Simulation summary

With HSE03, we obtain for a 2D sheet of BiSbSeTe2 (remark: doubtful) an ionization potential (IP) of 5.45 eV. With DFT (PBE), we obtain for CrAgS2 (R3m, No. 160) ((0001) plane strained biaxially by +2%) an average volume per atom of 19.0 A^3/atom. Experimentally, unstrained CrAgS2 (R3m) has a volume of 17.93 Å³/atom (4 K, diffraction). Calculations on Co7Mn (P4/mmm, No. 123) ((110) plane strained biaxially by -2%) with DFT (PBE) yield an average volume per atom of 11.0 A^3/atom. With DFT (PBEsol), we obtain for TiSrO3 (Amm2, No. 38) (with the lattice vectors of BaTiO3) a mean distance to the closest neighbouring atom of 2.038 Å and a mean distance between the strontium site and the 12 closest atoms of 2.838 Å.